DFT results

Task: estimate the PBE+U result for Ag1 Gd3 Sn1 Te7 [P63].
Answer: V/N 31 Å^3/atom

Task: estimate the GGA-PBEsol result for Co1 Fe2 Ni2 [I4mm].
Answer: a-axis lattice constant 2.437 Å, length of lattice vector c 18.08 Å, crystal density 8.913 g/cm³ and mean nearest-neighbor separation 2.433 Å

Task: estimate the PET-OMat-S (machine-learned potential) result for AlTaC2 [P3m1].
Answer: stiffness matrix element C44 85.27 GPa

Q: What does PW91 give for Au1 Ga1 Te2 [R3m] (on the lattice of AuInTe2)?
A: The mean Fermi velocity ⟨vF⟩ is 3.671 10⁵ m/s.

Q: What does DFT-LDA give for N7 Sc6 Y1 [Immm] (remark: doubtful: it includes the strain energy of another functional's geometry)?
A: The formation energy per atom is -2.2 eV per atom.

Q: What does PET-OMat-S (machine-learned potential) give for Al2PSb [P-4m2] (+2.4% uniaxial strain along [100], other dimensions held)?
A: The energy relative to the unstrained structure is 5.364 meV per atom and the uniaxial normal stress (compression negative) is 2.707 GPa.

Q: What does GGA-PBEsol give for O5 Ta1 V1 [Pm]?
A: The directionally averaged hole effective mass (harmonic mean) is 1.948 m_e.

Q: What does TPSS give for Fe5 Ni2 Pt3 [P4/mmm] (at 5 GPa)?
A: The net magnetization is 1.7 μB per atom.

Task: estimate the GGA-PBEsol result for Co1 Cs2 I6 Mn1 [P-3m1].
Answer: electronic density of states near the Fermi level (within about 0.2 eV) 0.695 states/eV per atom, spin polarisation in the vicinity of the Fermi level 99.82 % and maximum site-projected spin moment 4.487 μB

Q: What does GGA-PBEsol give for In2AlP2As [P3m1] (at 1.5 GPa)?
A: The V/N is 24 Å^3/atom.

As measured, Cu2 Se4 Sn1 Zn1 (tetragonal, I-4) at ambient pressure has a band gap of 1.0 eV.
Q: What does r²SCAN give for Cu2 Se4 Sn1 Zn1 [I-42m] (at 4 GPa) (remark: doubtful: the gap is so narrow that the bands may be crossed or inverted)?
A: The computed band gap Eg is 0.1 eV.

Task: estimate the GGA-PBEsol result for Ag5 Au4 Sn3 [P3m1].
Answer: a-axis lattice constant 4.714 Å, length of lattice vector c 11.56 Å, crystal density 12.57 g/cm³, mean nearest-neighbor separation 2.853 Å, shortest Au–neighbor distance in the first coordination shell 2.820 Å and distance from Au to its farthest first-shell neighbor 3.403 Å

Q: What does GGA-PBE give for Co4 Ge4 La3 [Immm]?
A: The formation energy per atom is -0.6 eV per atom.

Q: What does PBE+SOC give for Ag3 Al3 Cu4 [P3m1] (+4.5% biaxial strain in the (0001) plane)?
A: The electronic density of states near the Fermi level (within about 0.2 eV) is 0.279 states/eV per atom.

Task: estimate the HSE06@PBE result for F3 Lu1 [P-3m1].
Answer: computed band gap Eg 9.9 eV

Q: What does GGA-PBEsol give for Ge3 Se4 Sn1 [Cmmm]?
A: The V/N is 23 Å^3/atom.

Experimentally, Pt3In (Pm-3m) has a volume of 15.86 Å³/atom (diffraction).
Task: estimate the LAK result for L12 Pt3In.
Answer: V/N 17 Å^3/atom

Q: What does LDA+SOC give for Te [Pm-3m] (at 3 GPa)?
A: The electronic density of states near the Fermi level (within about 0.2 eV) is 0.543 states/eV per atom.

Task: estimate the DFT-LDA result for Cd1 N1 Se3 [C2/m].
Answer: electronic density of states near the Fermi level (within about 0.2 eV) 0.274 states/eV per atom

Task: estimate the GFN1-xTB (tight binding) result for spinel MgGa2O4 [Fd-3m] (+4.5% biaxial strain in the (001) plane).
Answer: V/N 11 Å^3/atom

Experimentally, NiGe (Pnma) has a volume of 13.40 Å³/atom (diffraction).
Task: estimate the GGA-PBE result for NiGe [Pm-3m].
Answer: V/N 13 Å^3/atom

Q: What does LAK give for As1 Nb1 P1 Ta1 [Imm2]?
A: The V/N is 17 Å^3/atom.

Task: estimate the SCAN result for Ga2 In1 Mn9 [P-62m] (remark: doubtful).
Answer: computed band gap Eg 0.0 eV

Task: estimate the DFT-LDA result for Hf1 Pt1 Te6 V1 [P3m1] (remark: doubtful: it includes the strain energy of another functional's geometry).
Answer: formation energy per atom -0.5 eV per atom